C7H5N3O2 (P-1): theory against experiment

Volume: calculated: r²SCAN+rVV10 9.97 Å³/atom | lab: 10.74 Å³/atom (80 K, diffraction)